First-principles data

| Compound | Symmetry | Method | Remark | Formation energy [eV/atom] | measured |
|---|---|---|---|---|---|
| SrMg<sub>2</sub>Sn<sub>2</sub> | P4/nmm | DFT (PBEsol) | - | -0.46 | - |
| CsCl-type zirconium cobalt | - | r2SCAN meta-GGA | not the ground state | -0.35 | formation enthalpy -71.6 kJ/mol (298 K, direct synthesis calorimetry) |
| Ca<sub>2</sub>Mg<sub>4</sub>Zn | R-3m | r2SCAN meta-GGA | - | -0.06 | - |
| MgHfN<sub>2</sub> | R-3m | r2SCAN meta-GGA | doubtful: it includes the strain energy of another functional's geometry | -1.76 | - |
| ordered CsFeI<sub>2.5</sub>Br<sub>0.5</sub> | Cm | SevenNet-l3i5 (machine-learned potential) | - | -0.89 | - |
| BaRuPtO<sub>6</sub> | P312 | DFT (PBEsol) | - | -1.32 | - |
| InFeTa<sub>2</sub>O<sub>8</sub> | Cm | WC | doubtful: it includes the strain energy of another functional's geometry | -2.24 | - |
| IrBiS | P2<sub>1</sub>3 | HSE06 hybrid DFT | - | -0.41 | - |
| Ta<sub>2</sub>O<sub>3</sub> | R-3 | DFT (PBEsol) | - | -2.47 | - |
| K2Li2TiSe4 | C222 | DFT-LDA | doubtful: it includes the strain energy of another functional's geometry | -1.25 | - |
| BaSc<sub>2</sub>HfO<sub>6</sub> | Pmc2<sub>1</sub> | r2SCAN+D3(BJ) | - | -3.64 | - |
| Sc3AuO6 | P-1 | DFT-LDA | doubtful: it includes the strain energy of another functional's geometry | -3.07 | - |
| V4Ni2Pd | Cmmm | mBEEF | doubtful: it includes the strain energy of another functional's geometry | -0.15 | - |
| Sr<sub>4</sub>MgIn<sub>3</sub> | R-3m | mBEEF | doubtful: it includes the strain energy of another functional's geometry | -0.40 | - |
| Rh<sub>4</sub>Ni<sub>2</sub>In<sub>2</sub>BC | I4/mmm | PET-OMat-S (machine-learned potential) | - | -0.24 | - |
| Ta<sub>3</sub>Nb<sub>2</sub>VN<sub>3</sub> | Cm | DFT (PBEsol) | - | -1.07 | - |
| ZrTa<sub>2</sub>Nb<sub>3</sub> | P4/mmm | DFT (PBEsol) | - | 0.04 | - |
| NaBa3N | P63/mmc | rev-vdW-DF2 | doubtful: it includes the strain energy of another functional's geometry | -0.35 | - |
| RuRh<sub>5</sub>Al<sub>6</sub> | Immm | DFT (PBEsol) | - | -1.05 | - |
| Y<sub>3</sub>NiIn<sub>3</sub>Sn<sub>2</sub> | P-62m | SevenNet-0 (machine-learned potential) | - | -0.58 | - |
| Sc3ZrO | Cm | HSE06 hybrid DFT | - | -1.22 | - |
| Zr<sub>3</sub>MoN<sub>6</sub> | Cmc2<sub>1</sub> | PET-OMat-S (machine-learned potential) | - | -1.25 | - |
| Zn<sub>4</sub>Cd<sub>2</sub>SnO<sub>8</sub> | I4/mmm | HSE06 hybrid DFT | - | -1.29 | - |
| HfSb | P2<sub>1</sub>3 | DFT (PBEsol) | - | -0.62 | - |